GeSe, sheet, -1% biaxial strain in its plane
functional: PBE+D3
calculated direct gap Eg,dir: 2.580 eV

Mg2CaSb2 in #164, biaxial ε∥ = -0.75%, (0001) plane
functional: LDA
ΔE vs. the undeformed cell: 1.007 meV atom⁻¹
mean in-plane stress σ∥ (positive = tensile): -0.811 GPa

PbSi4Ge5 in #119, biaxial ε∥ = +2%, (001) plane
functional: r²SCAN
out-of-plane strain normal to (001): -1.490 %

Ta2BaLi2O7 in #139, uniaxial strain ε = +1.5% along [110]
functional: PBEsol
atomic volume: 12.0 Å3/atom

Pd3Rh3SbBi5 in Cm
functional: PBE
shortest Rh–neighbor distance in the first coordination shell: 2.728 Å
longest center-to-vertex distance in the Rh coordination polyhedron: 2.928 Å

Sc5Lu3Se in #189, at the lattice parameters of Lu3Sc5Te
functional: r²SCAN
electronic density of states near the Fermi level (within about 0.2 eV): 1.076 states/eV per atom

ScGaBN3 in #38, at the lattice parameters of GaAlBN3
functional: HSE06
calculated Eg: 2.17 eV

rock-salt titanium mononitride in #225
functional: PBE
remark: without LO-TO splitting
highest phonon wavenumber at q = 0 (without LO–TO splitting): 506 1/cm

ordered RuGe0.5Si0.5 in #4, uniaxial strain ε = +0.75% along [010]
functional: PBE
ΔE vs. the undeformed cell: 0.379 meV atom⁻¹
stress along the uniaxial loading direction (positive for tension): 1.145 GPa

SnSi4Ge5 in I-4m2
functional: PET-OMAD-S (machine-learned potential)
atomic volume: 22.5 Å3/atom

PbTl in #166
functional: PBEsol
B0: 38 GPa

AlB2-type yttrium diboride, uniaxial strain ε = +1.5% along [1-100]
functional: PBEsol
strain averaged over the two transverse directions: -0.219 %

In6Ag4K in #187
functional: LAK
heat of formation: -0.10 eV/atom

SnCd3Te4 in #221
functional: PBEsol
atomic volume: 27.9 Å3/atom

Al2Ga3InN6 in #115, biaxial ε∥ = -2.25%, (110) plane
functional: PET-OMat-S (machine-learned potential)
frequency of the lowest Γ-point optical mode (negative values denote imaginary frequencies): 94.04 1/cm

c-boron nitride, biaxial ε∥ = -1%, (001) plane
functional: PBE
static k value: 6.9
lab value: unstrained BN (zincblende, F-43m): static permittivity 7.1

Al2PAs in P-4m2
functional: PBEsol
Debye characteristic temperature from elastic data: 442.9 K

Ir3LaGe2 in #191, uniaxial strain ε = +3% along [1-100]
functional: PBEsol
electronic density of states near the Fermi level (within about 0.2 eV): 0.314 states/eV per atom
ΔE vs. the undeformed cell: 12.68 meV atom⁻¹
stress along the uniaxial loading direction (positive for tension): 7.570 GPa

PbSnS2 in #123, under +3% shear between [110] and [001]
functional: MACE-MPA-0 (machine-learned potential)
ΔE vs. the undeformed cell: 1.006 meV atom⁻¹
tangential stress: 0.411 GPa

ordered Mg0.5Zn0.5O in #12
functional: HSE06
calculated direct gap Eg,dir: 4.316 eV
lab value: Mg0.5Zn0.5O (alloy, P63mc): band gap 4.5 eV (film)

Pb2SnSe3 in Immm
functional: r²SCAN
frequency of the lowest Γ-point optical mode (negative values denote imaginary frequencies): -62.57 1/cm

ordered Ge0.3Si0.7 in #160, +2% biaxial strain in (0001), no Poisson relaxation
functional: PET-OMAD-S (machine-learned potential)
ΔE vs. the undeformed cell: 9.938 meV atom⁻¹
mean in-plane stress σ∥ (positive = tensile): 3.671 GPa

Fe4Co3Pt in P4/mmm, +1% biaxial strain in the (100) plane
functional: EAM (force field)
ΔE vs. the undeformed cell: 1.238 meV atom⁻¹
mean in-plane stress σ∥ (positive = tensile): 1.751 GPa

ilmenite-type potassium metaantimonate
functional: PBEsol
remark: without LO-TO splitting
highest phonon wavenumber at q = 0 (without LO–TO splitting): 635 1/cm

HfZrP2Cl2, sheet
functional: PBE
remark: doubtful
ionization energy: 6.55 eV

B-niobia in #15, uniaxial strain ε = +1% along [010]
functional: PBE
atomic volume: 12.5 Å3/atom
lab value: unstrained Nb2O5 (C2/c): volume 11.91 Å³/atom (diffraction)

AlTiBi2O6 in #146
functional: r²SCAN
calculated Eg: 0.00 eV

Zn9Co2K in #191, pressurized to 3 GPa
functional: LDA
remark: doubtful: the cell's symmetry or starting geometry may have kept it from a lower structure
electronic density of states near the Fermi level (within about 0.4 eV): 0.530 states/eV per atom

ordered Ga0.125Al0.875P in #6
functional: PET-MAD-S 1.6 (machine-learned potential)
Debye characteristic temperature from elastic data: 524.3 K

WTi in #59
functional: PBE
remark: doubtful
Fermi-surface average of vF: 3.045 10⁵ m/s

Ni2RuPtSi4 in #6
functional: PBE
mass per unit volume: 8.125 g/cc
nearest-neighbor distance averaged over all atoms: 2.360 Å
lattice constant a: 5.446 Å
unit-cell edge length b: 3.196 Å
c lattice constant: 6.175 Å
conventional unit-cell parameter β: 90.48 °

silicon-I
functional: CHGNet 0.3.0 (machine-learned potential)
G_Hill: 42.00 GPa
modulus of elasticity (Hill average): 105.0 GPa
stiffness matrix element C11: 118.4 GPa
stiffness matrix element C12: 45.86 GPa
stiffness matrix element C44: 46.30 GPa
Poisson's ratio (Voigt–Reuss–Hill average): 0.250
lab value: shear modulus 66.2 GPa, Young's modulus 169 GPa (along cantilever length), C11 166 GPa (single crystal, 300 K), C12 64 GPa (cubic, single crystal, 298 K), C44 79.51 GPa (single crystal, 298 K, pure, ultrasonic), Poisson's ratio 0.28 (298 K)